Computed values

| Formula | Symmetry | Case | Functional | Remark | Result | expt. |
|---|---|---|---|---|---|---|
| rhombohedral Cd4SSeTe2 | R3m, no. 160 | S_Se[0], 32-atom supercell | r2SCAN meta-GGA | - | mean outward relaxation of the nearest neighbours around the defect -0.079 angstrom; maximum atomic displacement in the host lattice 0.103 angstrom | - |
| orthorhombic TiTaC(110) slab | Imma, no. 74 | 4.3 Å thin film | DFT (PBE) | - | E_vac − E_F 4.07 eV | - |
| reidite (ZrSiO4) | I41/a | (001) surface, 10.5 Å film | HSE06@PBE | - | ionisation energy 8.69 eV | - |
| orthorhombic Nb2WMoSe8 | Pmm2, no. 25 | V_Nb[0] (site 2 of 2), supercell size: 24 atoms, reference: pure elements | revTPSS | doubtful: it includes the strain energy of another functional's geometry | ΔE_f 4.43 eV | - |
| Mg4Zn3O7 | C2/m | neutral Zn vacancy (site 2 of 2), 56-atom cell | BLYP+D3 | doubtful: the moment doesn't fit the electron count, so bands are partly filled on this k-mesh | total magnetization of the cell 0.666 Bohr magnetons; maximum local spin moment 0.127 Bohr magnetons | - |
| cubic Mn3Al | Fm-3m, no. 225 | - | DFT (PBE) | not the ground state | unit cell dimension a 5.717 angstrom; density 6.817 g/cc; mean nearest-neighbour distance 2.476 angstrom; shortest interatomic distance d_min 2.476 angstrom | Mn3Al (Fm-3m): a = 5.79 Å (film, 50 nm, X-ray diffraction) |
| trigonal YScInN3 | P3m1, no. 156 | Zr_Y, 1-in-4 replacement | DFT (PBE) | - | computed widest band gap in the vicinity of the Fermi level 1.023 eV; computed gap between the highest occupied and lowest unoccupied levels 0.000 eV | - |
| cubic Li2AuCd | Fm-3m, no. 225 | Ga_Cd, 1-in-8 replacement | AM05 | - | DOS within ~0.4 eV of E_F 0.292 states/eV per atom | - |
| chalcopyrite AgGaS2 | I-42d | - | HSE06@PBE | - | computed lowest direct band-gap energy E_dir 2.128 eV | band gap 2.7 eV (77 K, photoluminescence excitation) |
| cubic cobalt sulfoantimonide (CoSbS) | P213, no. 198 | (001) facet, 5.8 Å thin film | DFT (PBE) | - | ionisation energy 4.44 eV | - |
| Zn2SnSiO6 | P21/c | Al substituting for Si, 1 in 4 | DFT (PBEsol) | - | substitution energy 1.30 eV | - |
| HgZnTe2 | P-4m2 | - | DFT (PBEsol) | - | volume per atom 31.1 A^3/atom | - |
| trigonal NbSSe | P3m1, no. 156 | sheet, thickness of 3 layers | PBE+D3(BJ) | - | cleavage energy 0.66 J m-2 | - |
| tetragonal Pb2MgSeTe2(110) slab | I4mm, no. 107 | 6.3 Å thin film | r2SCAN meta-GGA | - | computed lowest direct band-gap energy E_dir 1.861 eV | - |
| monoclinic GeSi2O6 | C2, no. 5 | Ag_Si, 1-in-8 replacement | DFT (PBE) | - | unit-cell edge length b 4.896 angstrom; c lattice constant 5.779 angstrom; average distance from the impurity site to the 4 nearest atoms 1.988 angstrom | - |
| Mg2ZnO3 | P-3m1 | - | GLLB-SC | - | computed lowest direct band-gap energy E_dir 5.690 eV | - |